Computed values

r²SCAN run on Ni2ScSi3 [I4/mmm], +2% strain applied along the [100] axis finished: c = 23.30 Å, ρ = 4.803 g/cm3, mean nearest-neighbor separation = 2.346 Å, distance from scandium to the closest atom in its first coordination shell = 2.894 Å, longest center-to-vertex distance in the Sc coordination polyhedron = 3.036 Å, average Poisson strain = -0.409 %
r²SCAN run on CdCu2GeSe3Te [Cm] finished: a-axis length = 8.334 Å, b = 8.303 Å, c = 6.980 Å, ρ = 5.742 g/cm3, mean nearest-neighbor separation = 2.465 Å, angle β between the conventional lattice vectors a and c = 125.9 deg
HISS run on Mn4WTa5 [P4/mmm], P = 6 GPa finished: electronic DOS in a window of about ±0.2 eV centered on the Fermi energy = 0.290 states/eV per atom
revM06 run on Ga2InBN4 [R3m] finished: theoretical direct band gap = 3.988 eV
evGW0@r²SCAN run on C4H4Cl2 [P-1] finished: theoretical VBM–CBM gap = 5.7 eV
r²SCAN run on AlRhRuTi [F-43m], -1.2% (110) biaxial strain finished: electronic DOS in a window of about ±0.2 eV centered on the Fermi energy = 0.045 states/eV per atom, strain-induced change in total energy = 6.119 meV/atom, avg. in-plane stress (+ = tension) = -5.684 GPa
r²SCAN run on Cs3Au2I [C2/m], C2/m order finished: V/N = 52 Å3/atom
r²SCAN run on NiPrO2 [P4/mmm] (remark: doubtful) finished: V/N = 13 Å3/atom
PBEsol run on HgLiRbSe2 [I-4m2] finished: G_VRH = 12.81 GPa, VRH-averaged elastic modulus E = 32.77 GPa, elastic stiffness constant C11 = 57.02 GPa, elastic stiffness constant C12 = 9.21 GPa, elastic stiffness constant C13 = 14.02 GPa
rev-vdW-DF2 run on Au2La [Cmmm] finished: electronic DOS in a window of about ±0.4 eV centered on the Fermi energy = 0.723 states/eV per atom
PBEsol run on L12 PtFe3 [Pm-3m] finished: V/N = 13 Å3/atom; vs experiment: volume 12.97 Å³/atom (diffraction)
r²SCAN run on PbGe7SeTe7 [Cm], -4.5% uniaxial strain along [100] finished: theoretical VBM–CBM gap = 0.5 eV
MACE-MPA-0+D3(BJ) (machine-learned potential) run on Ba2SiO4 [P21/m] finished: V/N = 18 Å3/atom; vs experiment: Ba2SiO4 (Pnma): volume 15.84 Å³/atom (diffraction)
r²SCAN+rVV10 run on Ru3Ir [Pm-3m] finished: V/N = 14 Å3/atom
PBEsol run on ScRuNiGe2 [I-4m2] finished: ρ = 7.481 g/cm3, mean nearest-neighbor separation = 2.496 Å, a-axis length = 3.894 Å, c = 10.24 Å, Ru-site bond length averaged over the 4 nearest neighbours = 2.367 Å
PBEsol run on NaHSe [P21/m] finished: formation energy per atom = -0.6 eV atom⁻¹; vs experiment: NaHSe (phase not stated): formation enthalpy -27.8 kcal/mol (298 K)
PET-OMAD-S (machine-learned potential) run on Na3TaSe4 [I-42m] finished: V/N = 32 Å3/atom
r²SCAN run on Ru4IrCoSi2 [P-4m2] finished: V/N = 13 Å3/atom
PBEsol run on TaZrCa2O6 [Fm-3m] finished: V/N = 13 Å3/atom
HSE06+D3 run on LiH3NBr [P21] finished: theoretical direct band gap = 5.838 eV
r²SCAN run on PdNb2Te4 [C2/m] (remark: without LO-TO splitting) finished: top zone-centre optical mode = 240 cm⁻¹
PET-OMAD-S+D3(BJ) (machine-learned potential) run on C12H18Cd2Cl4N6S2 [P-1] finished: formation energy per atom = -0.3 eV atom⁻¹
r²SCAN run on AuScSe2 [P3m1] finished: lowest optical-branch frequency at the BZ center (negative for an imaginary mode) = -47.13 cm⁻¹
PET-MAD-S 1.6 (machine-learned potential) run on Ag2CaGeS4 [I-42m] finished: V/N = 22 Å3/atom
RPA@r²SCAN run on PdSe (palladium monoselenide) [P63/mmc] finished: formation energy per atom = -0.3 eV atom⁻¹
PBE+U run on Ni3KF10 [I-42m] finished: a-axis length = 7.476 Å, c = 10.58 Å
PBEsol+DMFT run on Sc3CoIn [P63/mmc], -1.6% uniaxial strain along [1-100] finished: largest long-lived d-shell local moment in the paramagnetic state = 0.023 μB, largest instantaneous d-electron local moment = 1.368 μB, mass enhancement m*/m = 1.024
LDA run on GaAlAs2 [P3m1] finished: V/N = 22 Å3/atom
PBEsol run on BiCuSr [P-6m2] finished: lowest optical-branch frequency at the BZ center (negative for an imaginary mode) = 60.27 cm⁻¹
PBEsol run on AlRb3F6 [I4/mmm], with the lattice vectors of Cs3AlF6 finished: theoretical direct band gap = 5.070 eV
PBEsol run on SnSiMn6Ge4 [P6/mmm] finished: ρ = 7.118 g/cm3, mean nearest-neighbor separation = 2.483 Å, a-axis length = 5.102 Å, c = 7.935 Å, Mn-site bond length averaged over the 10 nearest neighbours = 2.519 Å
HSE06 run on AlRhSr2 [R3m] finished: K0 = 28 GPa